Calculated properties

With DFT (PBE), we obtain for a 2D form of vanadium(III) bromide a work function φ of 5.59 eV.
Calculations on a 2D form of TlInI2 with hybrid DFT (HSE06) yield a computed bandgap energy of 2.90 eV.
With DFT (PBEsol), we obtain for a neutral Mg vacancy in MgZn3S3Te (space group P3m1) (32-atom cell) a mean outward NN displacement Δr around the defect of -0.125 Å and a max. displacement of host atoms of 0.215 Å.
With DFT (PBEsol), we obtain for a (10-11)-oriented tetraindium tritelluride surface (space group R-3m) (11.1 Å film) a mean distance to the closest neighbouring atom of 2.985 Å, a distance between the top and bottom atomic planes of the slab of 10.10 Å and a minimum interatomic distance of 2.898 Å.
Calculations on Au5CuSn6 (space group P-3m1) with DFT (r2SCAN) yield a density of states within about 0.4 eV of the Fermi energy of 0.318 states/eV per atom.
With rVV10, we obtain for WMoS2Te2 (space group Cm) (remark: without LO-TO splitting) an ω_max(Γ) of 375 cm⁻¹.
With DFT (PBE), we obtain for Pd2Si (space group Pnma) a density of states within about 0.4 eV of the Fermi energy of 0.193 states/eV per atom.
With DFT (r2SCAN), we obtain for In3Al2GaN6 (space group Cm) (remark: doubtful: it includes the strain energy of another functional's geometry) an energy relative to the composition-weighted average of InGaN2 and InAlN2 in their Cm forms of -2.425 meV per atom.
With MACE-MPA-0 (machine-learned potential), we obtain for La2Y2ScAl3O12 (space group P-4) a frequency of the highest optical mode at Γ in the computed cell of 755.0 cm⁻¹.
Calculations on the (11-20) surface of Zn4S3Se (space group P3m1) (3.8 Å film) with DFT-LDA yield a γ_surf of 0.48 J/m2.
With HSE06@PBE, we obtain for the (100) surface of ZrO2 (space group Pca21) (5.3 Å film) an IP of 8.51 eV.
Calculations on the neutral point defect V_Mo in A15 Mo3Al (space group Pm-3n) (32-atom cell) with DFT (PBE) yield a mean outward NN displacement Δr around the defect of -0.008 Å and a max. displacement of host atoms of 0.075 Å.
With DFT (PBEsol), we obtain for the point defect As_Se (site 2 of 5) in Na2Ge2Se5 (space group Cmcm) (1 in 20) (remark: doubtful) an energy of substitution of 1.98 eV.
In experiments on bulk CoTe2 (Pnnm), the band gap is 0 eV (a metal, no gap). With DFT (r2SCAN), we obtain for a 2D form of 1T-cobalt ditelluride (3 layers) a computed bandgap energy of 0.00 eV.
With DFT (PBE), we obtain for the neutral point defect Cu_i in scheelite-type barium tungstate (space group I4_1/a) (24-atom cell) (remark: doubtful) a total spin magnetic moment of the cell of 0.987 μ_B.
Calculations on Hf3Ti2SiC6 (space group P31m) with DFT (r2SCAN) (remark: doubtful: it includes the strain energy of another functional's geometry) yield an energy relative to the composition-weighted average of HfSiC2 and HfTiC2 in their P3m1 forms of 48.36 meV per atom.